Computed values

2H-SiC [P63mc], started as wurtzite / vdW-DF-cx / computed smallest direct gap 3.932 eV [measured: SiC (3C, F-43m): smallest direct gap = 6.0 eV (298 K)]
SnSO5 [Pnma], constrained to the TiSO5 lattice / DFT (r2SCAN) / computed smallest direct gap 1.989 eV
AgHF2 [R-3m], at p = 8 GPa / DFT (PBEsol) / computed smallest direct gap 1.676 eV
La2O3 [P6/mmm], under biaxial strain of -2% in the (0001) plane / DFT (LDA) / computed smallest direct gap 1.806 eV [measured: La2O3 (C-form, Ia-3): optical gap = 5.6 eV (film, onset of strong absorption, UV absorption edge)]
HfZrTi2O8 [C222], under biaxial strain of -0.75% in the (001) plane / DFT (PBEsol) / computed smallest direct gap 2.215 eV
HfZrO4 [R-3m] / DFT (r2SCAN) / computed smallest direct gap 4.151 eV
ordered Cd0.5Zn0.5Se [P-4m2] / GW (G0W0 from PBE) / computed smallest direct gap 1.389 eV [measured: Cd0.5Zn0.5Se (alloy, F-43m): band gap = 2.1 eV (experimental value quoted from Adachi's 2009 compilation)]
Ga4Al3P7 [R3m], R3m ordering, 43% unlike pairs / LAK / computed smallest direct gap 2.645 eV
GaAl3P2As2 [Pm], under biaxial strain of +2% in the (001) plane / GW (G0W0 from PBE) / computed smallest direct gap 2.092 eV
In3P2As [Cm], Cm order with 39% unlike pairs / HSE06@PBE / computed smallest direct gap 0.913 eV
M'-YTaO4 [P2/c], -1.5% biaxial strain in the (001) plane / HSE06@PBE / computed smallest direct gap 6.391 eV [measured: unstrained YTaO4 (C2/c): band gap = 5.0 eV (transmittance)]
ordered Sn0.25Ge0.75Te [Cm] / HSE06@PBE / computed smallest direct gap 0.383 eV
Al4PSb3 [P-4m2], +4.5% shear strain between [001] and [110] / HSE06@PBE / computed smallest direct gap 1.270 eV
Mg2CdZnO4 [P3m1], under biaxial strain of -1% in the (11-20) plane / HSE06@PBE / computed smallest direct gap 2.415 eV
Mg3Cd3SeTe5 [P3m1], shear strain of +4.5% between the [11-20] and [1-100] directions / HSE06@PBE / computed smallest direct gap 1.736 eV
KTaO2S [P4mm] / HSE06@PBE / computed smallest direct gap 3.687 eV
InGa2AlO6 [R3], uniaxial strain ε = +3% along [0001] / HSE06@PBE / computed smallest direct gap 4.238 eV
Sn2CO6 [C2] / PBE0@PBE / computed smallest direct gap 4.012 eV
Ca3P2 [P-3m1], +2% uniaxial strain along [11-20] / GW (G0W0 from PBE) / computed smallest direct gap 2.250 eV
ZrCoBi [F-43m] / hybrid DFT (HSE06) / computed smallest direct gap 2.428 eV
CaTe [P63/mmc] / DFT (LDA) / computed smallest direct gap 2.375 eV
GaAl3B2As6 [Cm], under biaxial strain of -0.5% in the (001) plane / HSEsol / computed smallest direct gap 1.000 eV
Sr2ZrTiO6 [Fm-3m], on the lattice of Ba2ZrTiO6 / WC / computed smallest direct gap 2.244 eV
AgP2BiSe6, two-dimensional (2D) nanosheet, +3% in-plane biaxial strain / HSE06@PBE / computed smallest direct gap 2.348 eV
ScPtSb [F-43m], constrained to the ScNiSb lattice / r2SCANh / computed smallest direct gap 2.834 eV
ordered PbS0.6Te0.4 [I4/mmm] / LAK / computed smallest direct gap 0.726 eV
SrZrO3 [P4mm] / DFT (r2SCAN) / computed smallest direct gap 4.233 eV
Bi2Te3, two-dimensional (2D) nanosheet / DFT (PBE) / computed smallest direct gap 1.224 eV
ZrSi2N4 [Cc], constrained to the GeSi2N4 lattice / PBE0@PBE / computed smallest direct gap 3.944 eV
Ge2Sc2Te5 [P-3m1], under biaxial strain of +1.2% in the (0001) plane / DFT (PBE) / computed smallest direct gap 0.803 eV
Pb8S2Se3Te3 [Pmm2] / DFT (PBE) / computed smallest direct gap 0.637 eV
Pb2MoWO8 [I-4], uniaxial strain ε = -2% along [110] / HSE06@PBE / computed smallest direct gap 4.084 eV